DFT results

1. KF (Fm-3m): GGA-PBEsol (remark: without LO-TO splitting) highest phonon wavenumber at q = 0 (without LO–TO splitting) 183 cm⁻¹; vs experimental value: highest zone-centre phonon 185.8 cm⁻¹
2. cubic TiSi$_2$ (Fm$\bar{3}$m): PET-OMAD-S (machine-learned potential) average volume per atom 16.7 Å^3/atom; vs experimental value: TiSi2 (Fddd): volume 14.14 Å³/atom (diffraction)
3. rhombohedral GeC (R$\bar{3}$m), under uniaxial strain of +2.4% in the [0001] direction: PBEsol on HSE06 bands + spin-orbit coupling direction-averaged μ$_e$ at 300 K 467.0 cm2/V·s, electron mobility parallel to the applied stress at 300 K 635.3 cm2/V·s, μ$_n$ (⊥ stress, avg., 300 K) 382.9 cm2/V·s
4. hexagonal ZnTe (P6$_3$mc), under uniaxial strain of +1.6% in the [0001] direction: LDA average volume per atom 27.6 Å^3/atom; vs experimental value: unstrained ZnTe (P63mc): volume 27.59 Å³/atom (diffraction)